| Crystal | Symmetry | Case | Functional | Remark | ω<sub>max</sub>(Γ) [cm^-1] | observed |
|---|---|---|---|---|---|---|
| VW<sub>3</sub>Si<sub>2</sub>C<sub>6</sub> | P3m1 | P = 10 GPa | PET-MAD-S 1.6 (machine-learned potential) | without LO-TO splitting | 856 | - |
| ordered Mg<sub>0.5</sub>Hg<sub>0.5</sub>S<sub>0.75</sub>Se<sub>0.25</sub> | R3m | under biaxial strain of -3% in the (11-20) plane, other dimensions fixed | MACE-MPA-0 (machine-learned potential) | without LO-TO splitting | 359 | - |
| HfAu<sub>2</sub>BaSe<sub>3</sub>S | P1 | - | DFT-PBEsol | without LO-TO splitting | 337 | - |
| Ti<sub>3</sub>C<sub>2</sub>P | P6<sub>3</sub>/mmc | - | DFT-PBEsol | without LO-TO splitting | 653 | - |
| V2Sn | I4/mmm | at 6 GPa | DFT (LDA) | without LO-TO splitting | 304 | - |
| ordered Mg<sub>0.25</sub>Cd<sub>0.5</sub>Hg<sub>0.25</sub>S | I-42m | - | DFT-r2SCAN | without LO-TO splitting | 345 | - |
| CdI2-type NiO<sub>2</sub> | - | +1.5% [11-20]/[0001] shear strain | rVV10 | doubtful: it relaxed to a cell whose proportions differ from the given one's by over 8%; without LO-TO splitting | 617 | - |
| ZnNaCs<sub>2</sub>F<sub>6</sub> | Fm-3m | P = 4 GPa | SevenNet-l3i5 (machine-learned potential) | without LO-TO splitting | 389 | - |
| ordered CdGeAs<sub>0.5</sub>P<sub>1.5</sub> | C2 | [100] axis strained by +2%, remaining dimensions unchanged | DFT-r2SCAN | without LO-TO splitting | 359 | - |
| MoW<sub>2</sub>VSi<sub>8</sub> | Cmmm | - | DFT-PBEsol | without LO-TO splitting | 441 | - |
| Mg<sub>4</sub>Hg<sub>2</sub>SeTe<sub>5</sub> | P3m1 | - | DFT-r2SCAN | without LO-TO splitting | 300 | - |
| AgPtW | P4/nmm | biaxial ε<sub>∥</sub> = +1.2%, (001) plane | DFT-HSE06 | without LO-TO splitting | 222 | - |
| TaHf<sub>3</sub>CN<sub>3</sub> | Pm-3m | - | SOGGA | without LO-TO splitting | 613 | - |
| CuRbSe | P6<sub>3</sub>/mmc | - | DFT-PBEsol | without LO-TO splitting | 193 | - |
| Cu<sub>3</sub>Pt<sub>2</sub> | R-3m | - | EAM (force field) | without LO-TO splitting | 253 | - |
| PtHf<sub>2</sub>S<sub>4</sub>Se<sub>2</sub> | P3m1 | - | MACE-MPA-0+D3(BJ) (machine-learned potential) | without LO-TO splitting | 323 | - |
| L12 Pt<sub>3</sub>Ti | - | P = 8 GPa | PET-OMat-S (machine-learned potential) | without LO-TO splitting | 185 | - |
| NbLa<sub>2</sub>LiO<sub>6</sub> | R3 | - | MACE-MPA-0 (machine-learned potential) | without LO-TO splitting | 706 | - |
| InTa<sub>3</sub> | Pm-3n | P = 6 GPa | DFT-r2SCAN | without LO-TO splitting | 223 | - |
| Ag<sub>2</sub>SiSe<sub>3</sub> | P2<sub>1</sub>/c | uniaxial strain ε = -2.4% along [010] | DFT-PBEsol | without LO-TO splitting | 447 | - |
| PdTaGe<sub>2</sub> | P4/nmm | - | PET-OMat-S (machine-learned potential) | without LO-TO splitting | 241 | - |
| CaLi<sub>4</sub>P<sub>2</sub> | R-3m | - | DFT-PBEsol | without LO-TO splitting | 482 | - |
| RuV<sub>2</sub> | P4/mmm | - | GAM | without LO-TO splitting | 325 | - |
| delafossite CuGaO2 | R-3m | - | PET-OMat-S (machine-learned potential) | without LO-TO splitting | 676 | highest zone-centre phonon = 729 cm⁻¹ (rhombohedral delafossite, Raman spectroscopy) |
| ordered AgGaSe<sub>0.5</sub>S<sub>0.5</sub>Te | C2 | under biaxial strain of +1% in the (001) plane, other dimensions fixed | DFT-r2SCAN | without LO-TO splitting | 309 | - |
| InB<sub>3</sub>Sb<sub>2</sub>As<sub>2</sub> | Amm2 | - | DFT-HSE06 | without LO-TO splitting | 635 | - |
| ZnAg<sub>2</sub>Sc | Fm-3m | - | DFT-PBEsol | without LO-TO splitting | 226 | - |
| ZnSeF | C2 | biaxial ε<sub>∥</sub> = +0.8%, (001) plane | DFT-PBEsol | without LO-TO splitting | 494 | - |
| SiO<sub>2</sub> | Ima2 | - | DFT-PBEsol | without LO-TO splitting | 1204 | SiO2 (P42/mnm): highest zone-centre phonon = 966.2 cm⁻¹ (Raman) |
| MoNi3Zn2 | P4/mmm | - | DFT-HSE06 | without LO-TO splitting | 256 | - |
| SrCaAgAs | F-43m | - | PET-OMAD-S (machine-learned potential) | without LO-TO splitting | 159 | - |
| SrO<sub>2</sub> | Cmcm | uniaxial strain ε = +2.25% along [001] | r2SCAN+D3(BJ) | without LO-TO splitting | 894 | unstrained SrO2 (I4/mmm): highest zone-centre phonon = 865 cm⁻¹ (powder, Raman) |